Simulation summary

Pd<sub>4</sub>Mg<sub>3</sub>In<sub>5</sub> [No. 215]
functional: HISS
average DOS within approximately ±0.4 eV of the Fermi level: 0.383 states/eV per atom

zincblende zinc selenide [No. 216], +3% strain along [001], no Poisson relaxation
functional: PBEsol
computed direct band gap: 1.082 eV
lab value: unstrained ZnSe (F-43m): band gap = 2.7 eV (bulk)

NaAlSe<sub>2</sub> [No. 122]
functional: r2SCAN
harmonic average of the effective mass of holes over crystal directions: 0.639 m_e

CaTiCu<sub>2</sub> [No. 123]
functional: r2SCAN
magnetic moment per atom: 0.2 μB per atom

CuZnBi [Cmcm]
functional: LDA
average volume per atom: 19 Å3/atom

Mg<sub>2</sub>ZnS<sub>2</sub>Te [No. 36]
functional: PBEsol
average volume per atom: 24 Å3/atom

C15 LaRh<sub>2</sub> [No. 227]
functional: rVV10
average DOS within approximately ±0.2 eV of the Fermi level: 0.581 states/eV per atom

MoBr<sub>6</sub> [No. 162], under an applied pressure of 4.5 GPa
functional: HISS
computed band gap: 0.6 eV

fcc platinum, +3% strain along [001], no Poisson relaxation
functional: PET-OMat-S (machine-learned potential)
strain energy E<sub>s</sub>: 12.33 meV per atom
uniaxial stress (+ tensile, − compressive): 7.742 GPa

HgPb<sub>3</sub>S<sub>3</sub>Se [No. 47]
functional: mBEEF
average DOS within approximately ±0.2 eV of the Fermi level: 0.084 states/eV per atom

HfZrTa<sub>2</sub>Si<sub>2</sub> [No. 42]
functional: r²SCAN+SOC
average volume per atom: 17 Å3/atom

Al<sub>5</sub>P<sub>3</sub>Sb<sub>2</sub> [No. 119]
functional: r2SCAN
bulk modulus B: 74 GPa

KNaPH [P3m1]
functional: HISS
average volume per atom: 23 Å3/atom

MgTiZnGa [No. 47]
functional: PET-OMat-S (machine-learned potential)
lowest zone-center optical phonon frequency (negative if imaginary): 127.7 cm-1

BaAg<sub>2</sub>P<sub>2</sub> [No. 139]
functional: HSE06
average DOS within approximately ±0.2 eV of the Fermi level: 0.087 states/eV per atom

GaAsO<sub>4</sub> (gallium arsenate) [No. 20]
functional: HSE06
average volume per atom: 16 Å3/atom
lab value: GaAsO4 (P3121): volume = 13.63 Å³/atom (293 K, diffraction)

Mg<sub>2</sub>IrPtCu<sub>4</sub> [No. 139]
functional: r2SCAN
density ρ: 10.67 g/cm3
average nearest-neighbour interatomic distance: 2.657 angstrom
cell length a: 5.314 angstrom
lattice constant c: 7.603 angstrom
average distance from the Ir site to its 12 nearest neighbors: 2.667 angstrom

Ca<sub>2</sub>ZnY [No. 99]
functional: r2SCAN
average DOS within approximately ±0.2 eV of the Fermi level: 1.000 states/eV per atom
avg. Fermi velocity v<sub>F</sub>: 2.449 10⁵ m/s
direction-averaged Drude plasma frequency: 2.819 eV
ab-plane unscreened plasma frequency: 2.623 eV
Drude ħω_p (c-axis component): 3.175 eV
direction-averaged resistivity scaling figure of merit (ρ<sub>0λ</sub>): 20.46 10⁻¹⁶ Ω m²

rhombohedral potassium niobate, +2.4% equibiaxial strain in (11-20)
functional: HSE06
computed direct band gap: 4.641 eV

Ba<sub>3</sub>HfZrTiO<sub>9</sub> [No. 156]
functional: RS-DDH+SOC
computed band gap: 4.5 eV

Nb3Cu2 [I4/mmm], at 4 GPa
functional: PBEsol
average DOS within approximately ±0.2 eV of the Fermi level: 0.608 states/eV per atom

Pb<sub>3</sub>SnS<sub>2</sub>Se<sub>2</sub> [No. 65]
functional: PBEsol
remark: without LO-TO splitting
ω<sub>max</sub>(Γ): 215 cm-1

Cd3Nd [Fm-3m]
functional: PBEsol+U
remark: not the ground state; doubtful: the run may have ended in a false, metastable or unconverged electronic or spin state
average DOS within approximately ±0.4 eV of the Fermi level: 1.234 states/eV per atom
spin polarization around the Fermi energy: 59.40 %
largest atomic spin magnetic moment: 3.611 μB

PbGe2F6 [C2/m]
functional: PBEsol
harmonic average of the effective mass of holes over crystal directions: 1.316 m_e